Simulation summary

| crystal | symmetry | system | theory | remark | result | expt. |
|---|---|---|---|---|---|---|
| RuIr | No. 187 | neutral iridium monovacancy (V_Ir), simulation box of 36 atoms | PBEsol | - | electronic DOS in a window of about ±0.4 eV centered on the Fermi energy 0.959 states/eV per atom | - |
| WGeSi | C2/m | - | PBEsol | - | electronic DOS in a window of about ±0.4 eV centered on the Fermi energy 0.196 states/eV per atom | - |
| ZrCuSiAs | No. 129 | neutral copper antisite on the arsenic site (Cu_As), simulation box of 32 atoms | PBEsol | - | electronic DOS in a window of about ±0.4 eV centered on the Fermi energy 0.239 states/eV per atom | - |
| SnGeSi | P3m1 | Bi substituting for Ge (next to 3 Ge and 1 Sn), 1 in 8 | LDA | - | electronic DOS in a window of about ±0.4 eV centered on the Fermi energy 0.132 states/eV per atom | - |
| BaPt₅ | No. 191 | substitutional silver on the platinum site (Ag_Pt) (6-fold site), 10% Ag substitution | PBE+SOC | doubtful: the average over energy may be far from the value at the Fermi level itself, and can even change the other way | electronic DOS in a window of about ±0.4 eV centered on the Fermi energy 0.726 states/eV per atom | - |
| Ti₄HgPbC₂ | No. 187 | - | PBE | - | electronic DOS in a window of about ±0.4 eV centered on the Fermi energy 0.508 states/eV per atom | - |
| Cs4Au7Sn2 | R-3m | - | PBEsol+D3(BJ) | - | electronic DOS in a window of about ±0.4 eV centered on the Fermi energy 0.269 states/eV per atom | - |
| BaPtSi | P213 | - | PBE | - | electronic DOS in a window of about ±0.4 eV centered on the Fermi energy 0.279 states/eV per atom | - |
| r-TiAl₂ | - | substitutional molybdenum on the titanium site (Mo_Ti), 1 out of 8 | TPSS | - | electronic DOS in a window of about ±0.4 eV centered on the Fermi energy 0.489 states/eV per atom | - |
| Ti₂TaMoSi₄ | No. 25 | - | PBEsol | - | electronic DOS in a window of about ±0.4 eV centered on the Fermi energy 0.497 states/eV per atom | - |
| yavapaiite-type BaMoP₂O₈ | - | - | PBE | - | electronic DOS in a window of about ±0.4 eV centered on the Fermi energy 0.240 states/eV per atom; spin polarization near the Fermi level 99.83 %; maximum spin magnetic moment on a single atom 1.051 μB | ordered moment = 1.42 μB (for Mo, with a calculated covalent form factor, at 1.5 K, by neutron diffraction, on a powder) |
| WOs2Al | Fm-3m | Si substituting for Al, 1 in 8 | PBE | - | electronic DOS in a window of about ±0.4 eV centered on the Fermi energy 0.588 states/eV per atom | - |
| Hf₂GaSb₃ | No. 115 | - | PBEsol | - | electronic DOS in a window of about ±0.4 eV centered on the Fermi energy 0.373 states/eV per atom | - |
| ScCuSi | No. 189 | - | vdW-DF2 | - | electronic DOS in a window of about ±0.4 eV centered on the Fermi energy 0.258 states/eV per atom | - |
| Hf₂Ti₃CN₄ | No. 166 | - | r2SCAN+D3(BJ) | - | electronic DOS in a window of about ±0.4 eV centered on the Fermi energy 0.359 states/eV per atom | - |
| Ta₃Hf₃Sb₂ | No. 25 | - | PBEsol | - | electronic DOS in a window of about ±0.4 eV centered on the Fermi energy 1.012 states/eV per atom | - |